First-principles data

Formula & Symmetry & observed & Theory & Remark & Result \\
\hline
Be2(BO3)(OH) & Pbca & refractive index 1.59 (hambergite, at 589 nm, mean refractive index), size of the birefringence 0.072 (hambergite, single crystal, at 589 nm, natural mineral) & HSE06 & - & electronic contribution to the dielectric constant 2.50; refractive index n 1.58; birefringence 0.074; normal-incidence reflectivity from ε$_{∞}$ 0.051; electronic polarisability 5.22 Å³ per formula unit \\
Ge$_{3}$PO$_{4}$F$_{3}$ & R3, No. 146 & - & r2SCAN & has imaginary modes & electronic contribution to the dielectric constant 3.02; refractive index n 1.74; birefringence 0.015; normal-incidence reflectivity from ε$_{∞}$ 0.073; electronic polarisability 17.0 Å³ per formula unit; ω$_{LO}$,max 1094 cm^-1 \\
CsLiN$_{2}$H$_{4}$ & P6$_{2}$22, No. 180 & - & HSE06 & - & electronic contribution to the dielectric constant 2.80; refractive index n 1.67; birefringence 0.054; normal-incidence reflectivity from ε$_{∞}$ 0.063; electronic polarisability 8.56 Å³ per formula unit \\
SrCaMgAs2 & Cmc21 & - & r2SCAN and r2SCAN+rVV10 & - & electronic contribution to the dielectric constant 7.73; ionic part of the relative permittivity 7.45; refractive index n 2.78; birefringence 0.015; normal-incidence reflectivity from ε$_{∞}$ 0.222; electronic polarisability 21.7 Å³ per formula unit \\
WCa$_{2}$BaN$_{4}$ & Pmn2$_{1}$, No. 31 & - & r2SCAN & - & electronic contribution to the dielectric constant 4.83; ionic part of the relative permittivity 6.08; refractive index n 2.20; birefringence 0.045; normal-incidence reflectivity from ε$_{∞}$ 0.140; electronic polarisability 19.7 Å³ per formula unit \\
Ruddlesden-Popper Cd$_{2}$Rb$_{3}$Cl$_{7}$ & - & - & r2SCAN and r2SCAN+rVV10 & - & electronic contribution to the dielectric constant 2.82; ionic part of the relative permittivity 6.67; refractive index n 1.68; birefringence 0.017; normal-incidence reflectivity from ε$_{∞}$ 0.064; electronic polarisability 31.8 Å³ per formula unit \\
VP$_{2}$O$_{7}$ & C2/c, No. 15 & - & HSE06 & - & electronic contribution to the dielectric constant 2.82; refractive index n 1.68; birefringence 0.053; normal-incidence reflectivity from ε$_{∞}$ 0.064; electronic polarisability 10.9 Å³ per formula unit \\
P$_{2}$TeO$_{6}$F$_{2}$ & P$\bar{3}$, No. 147 & - & HSE06 & - & electronic contribution to the dielectric constant 2.91; refractive index n 1.71; birefringence 0.188; normal-incidence reflectivity from ε$_{∞}$ 0.068; electronic polarisability 14.4 Å³ per formula unit \\
monoclinic MnC₂O₄·2H₂O & C2/c & - & HSE06 & - & electronic contribution to the dielectric constant 2.51; refractive index n 1.58; birefringence 0.233; normal-incidence reflectivity from ε$_{∞}$ 0.051; electronic polarisability 9.68 Å³ per formula unit \\
Sc2SiO5 & I41/amd & Sc2SiO5 (monoclinic C2/c): refractive index 1.86 (single crystal, greatest principal value) & r2SCAN & - & electronic contribution to the dielectric constant 3.50; ionic part of the relative permittivity 9.72; refractive index n 1.87; birefringence 0.063; normal-incidence reflectivity from ε$_{∞}$ 0.092; electronic polarisability 10.8 Å³ per formula unit \\
CaTi(PO4)2 & C2/m & - & r2SCAN & - & electronic contribution to the dielectric constant 3.44; refractive index n 1.85; birefringence 0.104; normal-incidence reflectivity from ε$_{∞}$ 0.090; electronic polarisability 15.7 Å³ per formula unit; ω$_{LO}$,max 1219 cm^-1 \\
SnPt$_{2}$S$_{6}$ & C2/m, No. 12 & - & r2SCAN and r2SCAN+rVV10 & - & electronic contribution to the dielectric constant 9.57; ionic part of the relative permittivity 2.83; refractive index n 3.09; birefringence 0.978; normal-incidence reflectivity from ε$_{∞}$ 0.261; electronic polarisability 32.9 Å³ per formula unit \\
Ni$_{2}$BiYO$_{6}$ & R3, No. 146 & - & HSE06 & - & electronic contribution to the dielectric constant 4.85; refractive index n 2.20; birefringence 0.081; normal-incidence reflectivity from ε$_{∞}$ 0.141; electronic polarisability 16.1 Å³ per formula unit \\
Cu2FeCrO4 & P-3m1 & - & HSE06 & - & electronic contribution to the dielectric constant 5.92; refractive index n 2.43; birefringence 0.231; normal-incidence reflectivity from ε$_{∞}$ 0.174; electronic polarisability 13.3 Å³ per formula unit \\
benitoite-type CaKP$_{3}$O$_{9}$ & - & - & HSE06 & - & electronic contribution to the dielectric constant 2.25; refractive index n 1.50; birefringence 0.001; normal-incidence reflectivity from ε$_{∞}$ 0.040; electronic polarisability 14.7 Å³ per formula unit \\
MnPd2O6 & P-31m & - & HSE06 & - & electronic contribution to the dielectric constant 7.83; refractive index n 2.80; birefringence 1.329; normal-incidence reflectivity from ε$_{∞}$ 0.224; electronic polarisability 16.3 Å³ per formula unit \\
Mg$_{12}$Ba$_{2}$Ge$_{7}$ & P$\bar{3}$, No. 147 & - & r2SCAN & has imaginary modes & electronic contribution to the dielectric constant 20.4; refractive index n 4.52; birefringence 0.222; normal-incidence reflectivity from ε$_{∞}$ 0.406; electronic polarisability 97.9 Å³ per formula unit; ω$_{LO}$,max 311 cm^-1 \\
CrGaNiO$_{4}$ & P4$_{1}$22, No. 91 & - & r2SCAN+U and HSE06 & - & electronic contribution to the dielectric constant 4.28; ionic part of the relative permittivity 4.77; refractive index n 2.07; birefringence 0.005; normal-incidence reflectivity from ε$_{∞}$ 0.121; electronic polarisability 8.82 Å³ per formula unit \\
VKCs$_{2}$F$_{6}$ & R$\bar{3}$m, No. 166 & - & HSE06 & - & electronic contribution to the dielectric constant 2.23; refractive index n 1.49; birefringence 0.003; normal-incidence reflectivity from ε$_{∞}$ 0.039; electronic polarisability 12.8 Å³ per formula unit \\
CaCO$_{3}$ & P321, No. 150 & CaCO3 (R-3c): electronic permittivity 2.17 (along c, infrared reflectance); CaCO3 (calcite): refractive index 1.658 (at 589 nm, one index of a birefringent crystal); CaCO3 (calcite, R-3c): size of the birefringence 0.172 (optically negative) & HSE06 & - & electronic contribution to the dielectric constant 2.53; refractive index n 1.59; birefringence 0.159; normal-incidence reflectivity from ε$_{∞}$ 0.052; electronic polarisability 4.97 Å³ per formula unit \\
calcium ferrite-type CaAl2O4 & Pnma & CaAl2O4 (P21/c): refractive index 1.643 (at 589 nm, single value), size of the birefringence 0.02 (single crystal, at 589 nm) & HSE06 & - & electronic contribution to the dielectric constant 3.26; refractive index n 1.80; birefringence 0.010; normal-incidence reflectivity from ε$_{∞}$ 0.082; electronic polarisability 6.75 Å³ per formula unit \\
MoWSe$_{4}$ & P$\bar{6}$m2, No. 187 & - & HSE06 & - & electronic contribution to the dielectric constant 12.0; refractive index n 3.46; birefringence 1.348; normal-incidence reflectivity from ε$_{∞}$ 0.304; electronic polarisability 23.3 Å³ per formula unit \\
BaVO2(AsO4) & P21/c & - & r2SCAN & - & electronic contribution to the dielectric constant 3.57; ionic part of the relative permittivity 9.40; refractive index n 1.89; birefringence 0.142; normal-incidence reflectivity from ε$_{∞}$ 0.095; electronic polarisability 14.4 Å³ per formula unit \\
ZnAg$_{2}$BaF$_{8}$ & P$\bar{1}$, No. 2 & - & r2SCAN and HSE06 & - & electronic contribution to the dielectric constant 2.71; ionic part of the relative permittivity 4.72; refractive index n 1.65; birefringence 0.231; normal-incidence reflectivity from ε$_{∞}$ 0.060; electronic polarisability 15.8 Å³ per formula unit \\